{"compound": "orthorhombic Ca₂HgAs₂", "space_group": "Cmc2₁", "method": "r2SCAN+rVV10", "density [g/cm³]": 5.74, "formation energy ΔE_cp relative to the most competing phases [meV per atom]": 0, "atomisation energy per atom [eV per atom]": 3.29}
{"compound": "cubic Ba₂YNbO₆", "space_group": "Fm3̄m", "method": "PBEsol, harmonic", "lowest Γ-point optical phonon frequency (PBEsol, negative if imaginary) [cm-1]": -102, "PBEsol maximum zone-center phonon frequency without the nonanalytic term [cm-1]": 805, "lowest phonon frequency at cell-doubling q-points (PBEsol, negative if imaginary) [cm-1]": -67, "largest imaginary phonon frequency from PBEsol (shown as negative, 0 if none) [cm-1]": -102, "highest phonon frequency calculated with PBEsol [cm-1]": 805, "experimental value": "highest zone-centre phonon 806 cm⁻¹ (powder, Raman)"}
{"compound": "hexagonal Rb₂KBi", "space_group": "P6₃/mmc", "method": "r2SCAN+rVV10", "atomic volume [Å3/atom]": 48}
{"compound": "monoclinic AlNbO₄", "method": "r2SCAN+D4", "calculated minimum direct energy gap [eV]": 4.28}
{"compound": "orthorhombic Er₂PdGe₆", "space_group": "Amm2", "method": "r²SCAN", "formation energy [eV per atom]": -0.5}
{"compound": "orthorhombic LaIn₂I₅", "space_group": "Imm2", "method": "r2SCAN+rVV10", "density [g/cm³]": 5.27, "atomisation energy per atom [eV per atom]": 3.21}
{"compound": "trigonal MoNiP₈", "space_group": "P3̄1c", "system": "wavelength: 633, thickness: 10", "method": "GGA-PBEsol", "⟨σ_abs⟩/V over the 400–700 nm band for a small sphere in H₂O [μm² per μm³]": 8.6, "⟨σ_abs⟩/V over the 700–1350 nm band for a small sphere in H₂O [μm² per μm³]": 3.2, "avg. imaginary dielectric constant from band-to-band transitions (800–2500 nm)": 35.2}
{"compound": "BaGaSiH", "space_group": "P3m1", "method": "r²SCAN", "density [g/cm³]": 4.72, "formation energy ΔE_cp relative to the most competing phases [meV per atom]": -10, "atomisation energy per atom [eV per atom]": 3.50}
{"compound": "monoclinic Li₄TiGeO₆", "space_group": "C2/c", "method": "Boltzmann equation in r2SCAN", "relative coherence contribution to the lattice thermal conductivity at 300 K (BTE, r2SCAN) [%]": 19, "r2SCAN direction-averaged lattice thermal conductivity κ_L at 300 K [W/m·K]": 4.2, "ratio of κ_L in the most conductive direction to that in the least conductive at 300 K (Boltzmann transport, r²SCAN)": 1.79, "lowest directional κ_L at 300 K (r2SCAN, phonon BTE) [W/m·K]": 2.83, "r2SCAN BTE mode-averaged phonon linewidth normalized by frequency at 300 K [%]": 4.2}
{"compound": "tetragonal LiPdH", "space_group": "P4/mmm", "method": "anisotropic Eliashberg theory in r2SCAN", "T_c (anisotropic Eliashberg, r2SCAN) [K]": 0.0}
{"compound": "SrMgAsH", "space_group": "P3m1", "method": "HSE", "net spin moment [Bohr magnetons per atom]": 0.0}
{"compound": "orthorhombic YRu₂B₂", "space_group": "Fddd", "method": "PBEsol, at 300 K with vibrations", "PBEsol volume at 300 K including vibrational effects [Å3/atom]": 14.12}